We ran DFT-PBE on hexagonal close-packed titanium and found that its V/N is 17.4 Å^3/atom. When it is measured, the volume is 17.66 Å³/atom (diffraction).

When calcium boride (CaB6) (Pm-3m, no. 221) is calculated with PET-MAD-S 1.6 (machine-learned potential), the V/N is 10.1 Å^3/atom. Measurements on CaB6 (Pm-3m) find a volume of 10.17 Å³/atom (diffraction).

We ran DFT (LDA) on MoSb (P6_3/mmc, no. 194) and found that its V/N is 20.6 Å^3/atom.

We ran DFT-PBEsol on AlIn7P7As (Pm, no. 6) ((001) biaxial strain, ε = +0.5%) and found that its V/N is 25.2 Å^3/atom.

We ran DFT (LDA) on TiAsCl (P3m1) (+1% biaxial strain in the (0001) plane) and found that its V/N is 19.8 Å^3/atom.

We ran DFT-PBEsol on ZnKAs (P6_3mc, no. 186) and found that its V/N is 28.6 Å^3/atom. When ZnKAs (P63/mmc) is measured, the volume is 26.43 Å³/atom (diffraction).

When AlBP2 (Amm2, no. 38) is calculated with rVV10, the V/N is 20.5 Å^3/atom.

We ran rigid-ion Morse (force field) on MgZnO2 (P-4m2) (at 4 GPa) and found that its V/N is 11.6 Å^3/atom.

We ran DFT-PBEsol on Tl2N2O3S3 (Pm, no. 6) and found that its V/N is 19.6 Å^3/atom.

We ran DFT-PBE on PbB2GeO6 (R-3, no. 148) ((0001) biaxial strain, ε = -0.5%) and found that its V/N is 11.4 Å^3/atom.

When MoTiGe4 (P2/c, no. 13) is calculated with BLYP, the V/N is 17.2 Å^3/atom.

When TaSi3C2Ge2 (P3m1, no. 156) is calculated with DFT-PBE, the V/N is 15.1 Å^3/atom.

When Ca2TiSiO6 (P4/mmm) is calculated with LAK, the V/N is 10.5 Å^3/atom. Measurements on Ca2TiSiO6 (Fm-3m) find a volume of 10.17 Å³/atom (diffraction).

We ran DFT-r2SCAN on ordered Mg0.5Zn0.5Se (R3m, no. 160) and found that its V/N is 24.4 Å^3/atom.

When ZnAu2SiS4 (I-42m, no. 121) (external pressure of 4 GPa) is calculated with DFT-PBEsol, the V/N is 19.1 Å^3/atom.

When L12 PdCu3 (Pm-3m) is calculated with DFT-PBEsol, the V/N is 12.2 Å^3/atom. Measurements on it find a volume of 12.56 Å³/atom (diffraction).

When Mo2Ta (Fmmm, no. 69) ((001) biaxial strain, ε = +1.5%) is calculated with MACE-MPA-0 (machine-learned potential), the V/N is 16.7 Å^3/atom.

When B2 RuTi (Pm-3m, no. 221) (external pressure of 3 GPa) is calculated with DFT-PBE, the V/N is 14.5 Å^3/atom. When RuTi (Pm-3m) at ambient pressure is measured, the volume is 14.47 Å³/atom (diffraction).

We ran DFT-PBE on Ti8C5 (R-3m, no. 166) (external pressure of 16 GPa) and found that its V/N is 11.5 Å^3/atom.

When TiSi2O6 (C2) (+0.75% biaxial strain in the (001) plane) is calculated with DFT (LDA), the V/N is 13.4 Å^3/atom.

When Zn2SeTe (R3m) is calculated with PET-MAD-S 1.6 (machine-learned potential), the V/N is 25.6 Å^3/atom.

We ran RPBE on SnZnSe2 (I4/mcm) and found that its V/N is 24.4 Å^3/atom.

When Ga3InSc2N6 (Pm, no. 6) ((010) biaxial strain, ε = -1.5%) is calculated with PET-OMat-S (machine-learned potential), the V/N is 10.7 Å^3/atom.

When MoZrO5 (I4mm, no. 107) (external pressure of 12 GPa) is calculated with DFT-PBEsol, the V/N is 14.9 Å^3/atom.